Simulation summary

According to B3LYP, B33 ZrNi in Cmcm has a heat of formation of -0.54 eV per atom. Experimentally, ZrNi (Cmcm) has a formation enthalpy of -101 kJ/mol (298 K, direct synthesis calorimetry).

According to vdW-DF2, rock salt titanium(IV) carbide has a heat of formation of -0.77 eV per atom. In experiments on it, the formation enthalpy is -184 kJ/mol, or -0.9535 eV/atom.

At the r²SCAN+rVV10, corrected for spin-orbit coupling level, tetragonal thorium oxide selenide in P4/nmm shows a heat of formation of -3.27 eV per atom.

According to vdW-DF3-opt2, α-trimagnesium dibismuthide in P-3m1 has a heat of formation of -0.25 eV per atom. In experiments on Mg3Bi2 (P-3m1), the formation enthalpy is -150 kJ/mol (298 K, thermochemical tables).

At the optB88-vdW level, monoclinic Ge1 K4 P4 S12 in C2/c shows a heat of formation of -0.72 eV per atom.

According to r²SCAN, Ruddlesden-Popper Ba$_2$ZrS$_4$ has a heat of formation of -2.23 eV per atom.

According to revTPSS, ZrB12 in Fm-3m has a heat of formation of -0.24 eV per atom.

At the r²SCAN+D4 level, B2 thallium monochloride shows a heat of formation of -1.23 eV per atom. Experiment gives TlCl (Pm-3m) a formation enthalpy of -49.37 kcal/mol (298 K).